Simulation summary

| Compound | Symmetry | System | experimental value | Functional | Remark | Result |
|---|---|---|---|---|---|---|
| CuNi$_{3}$Co$_{4}$ | No. 10 | uniaxially strained by +1% along [010] | - | DFT (PBEsol) | - | lattice parameter a 4.274 Å; unit cell dimension b 2.464 Å; c-axis length 8.132 Å; mass density 9.365 g/cm3; mean distance to the closest neighbouring atom 2.435 Å; minimum first-shell distance around Ni 2.424 Å |
| C$_{10}$H$_{10}$I$_{4}$N$_{2}$Zn | No. 14 | - | - | r2SCAN+D3(BJ) | doubtful | electron effective mass m* 5.01 m_e |
| XA-type CoFe$_{2}$Si | - | - | - | vdW-DF2 | - | electronic DOS in a window of about ±0.2 eV centered on the Fermi energy 0.353 states/eV per atom; mean magnitude of the group velocity on the Fermi surface 4.584 10⁵ m/s; spin polarization around the Fermi energy 58.83 %; maximum site-projected spin moment 2.567 μ_B |
| ordered Mg$_{3}$Ga$_{0.5}$Al$_{0.5}$ | No. 123 | - | - | hybrid DFT (HSE06) | - | computed energy gap 0.00 eV |
| Pd$_{8}$Mn | No. 139 | - | - | DFT (PBEsol) | - | lowest zone-center optical phonon frequency (negative if imaginary) 122.3 1/cm |
| Y$_{4}$Li$_{4}$Ba | No. 139 | - | - | DFT (PBEsol) | - | mass density 3.295 g/cm3; mean distance to the closest neighbouring atom 3.034 Å; lattice parameter a 9.789 Å; c-axis length 5.476 Å; ⟨d⟩ from the Li site to its 12 NNs 3.407 Å |
| ordered Sn$_{0.75}$Ge$_{0.25}$ | No. 122 | - | - | GAM | - | atomic volume 27.5 A^3/atom |
| NiCu$_{3}$V$_{12}$ | No. 139 | - | - | DFT (PBEsol) | - | electronic DOS in a window of about ±0.4 eV centered on the Fermi energy 1.066 states/eV per atom |
| MnSb$_{4}$Se$_{7}$ | No. 12 | spin spiral, turn angle 120° | - | DFT (PBEsol) | - | maximum site-projected spin moment 4.071 μ_B |
| Pt2PdFe9 | P4/mmm | -1% uniaxial strain along [001] | - | TM | - | computed energy gap 0.00 eV |
| Ru$_{8}$Nb | No. 139 | - | - | vdW-DF | - | electronic DOS in a window of about ±0.2 eV centered on the Fermi energy 1.171 states/eV per atom |
| Pt$_{2}$TaS$_{4}$Te$_{2}$ | No. 12 | (001)-plane biaxial strain: +4.5% | - | DFT (r2SCAN) | - | electronic DOS in a window of about ±0.2 eV centered on the Fermi energy 0.493 states/eV per atom; E(ε) − E(0) 38.78 meV per atom; average of the two in-plane principal stresses (tension taken as positive) 5.760 GPa |
| NiZr$_{2}$AsP | No. 194 | - | - | MACE-MPA-0 (machine-learned potential) | without LO-TO splitting | ω$_{max}$(Γ) 436 1/cm |
| TaZrSe$_{2}$Te$_{2}$ | No. 164 | at p = 1 GPa | - | r2SCAN+rVV10+SOC | - | computed energy gap 0.00 eV |
| CrP2Se6 | R3 | +3% biaxial strain in the (0001) plane | - | hybrid DFT (HSE06) | - | magnetization M 0.22 μB/atom |
| ZnPbMgSe$_{3}$ | No. 156 | - | - | sX-LDA | - | computed energy gap 0.51 eV |
| Sn3Si3N8 | Pm | - | - | LAK | doubtful: it includes the strain energy of another functional's geometry | formation energy -0.42 eV atom⁻¹ |
| AlCoRhMn | No. 215 | - | - | DFT (r2SCAN) | - | magnetization M 1.21 μB/atom |
| MoTe$_{2}$ | No. 186 | - | MoTe2 (2H hexagonal, P63/mmc): band gap = 0.83 eV | hybrid DFT (HSE06) | - | computed energy gap 0.00 eV |
| Ti2MoRh | Fm-3m | - | - | DFT (LDA) | - | electronic DOS in a window of about ±0.4 eV centered on the Fermi energy 0.821 states/eV per atom |
| Cu3PSe4 | I-42m | - | - | DFT (r2SCAN) | - | elastic stiffness coefficient c$_{13}$ 60.49 GPa; elastic stiffness coefficient c$_{33}$ 93.58 GPa; elastic stiffness coefficient c$_{44}$ 42.42 GPa; Poisson's ratio (Hill) 0.316; longitudinal acoustic velocity (polycrystalline average) 4.538 km/s; transverse acoustic velocity v$_{T}$ in polycrystalline form 2.355 km/s |
| ordered Li$_{4}$Sn$_{0.5}$Ge$_{0.5}$O$_{4}$ | No. 38 | +3% shear deformation between [010] and [001] | - | DFT (PBEsol) | - | electron effective mass m* 0.58 m_e |
| ZrSrO$_{3}$ | No. 63 | at p = 2.5 GPa | - | revM11 | - | computed direct band gap 10.91 eV |
| Sr2HgAsSb | Cmc21 | -0.5% biaxial strain in the (001) plane | - | DFT (PBEsol) | - | atomic volume 30.1 A^3/atom |
| Ni$_{7}$LaO$_{12}$ | No. 204 | at p = 9 GPa | - | BEEF-vdW | - | magnetization M 0.23 μB/atom |
| ordered Cs$_{2}$AgP$_{0.5}$As$_{0.5}$ | No. 38 | (100)-plane biaxial strain: +0.8% | - | hybrid DFT (HSE06) | - | longest Cs–X distance (X = first-shell neighbor) 4.490 Å; perpendicular strain ε$_{⊥}$ along the (100) normal -0.768 % |
| α-N | No. 205 | at p = 1.5 GPa | - | r2SCAN+D3(BJ) | doubtful: the pseudopotential, basis or grid may have caused an error | harmonic mean of the directional hole effective masses 6.923 m_e |
| Al$_{3}$In$_{3}$P$_{5}$Sb | No. 156 | (10-10)-plane biaxial strain: +3% | - | DFT (PBEsol) | - | atomic volume 24.9 A^3/atom |
| ordered Cd$_{0.25}$Hg$_{0.25}$Zn$_{0.5}$Te | No. 39 | Cm configuration, 62% heteroatomic pairs | - | Stillinger-Weber (force field) | - | arithmetic mean of the Voigt and Reuss shear moduli 18.75 GPa; Young's modulus E in the Hill approximation 49.76 GPa; maximum zone-centre vibrational frequency of the computational cell 267.3 1/cm; energy relative to the Pm ordering with 46% unlike pairs -1.111 meV per atom; Poisson's ratio (Hill) 0.327; longitudinal acoustic velocity (polycrystalline average) 3.376 km/s |
| half-Heusler NiTiGe | No. 216 | - | - | hybrid DFT (HSE06) | - | electron effective mass m* 0.64 m_e |
| orthorhombic K2ZnS2 | No. 72 | - | - | DFT (r2SCAN) | - | electron effective mass m* 0.31 m_e |
| NaCaLaBr6 | P3 | - | - | MACE-MPA-0 (machine-learned potential) | - | atomic volume 28.8 A^3/atom |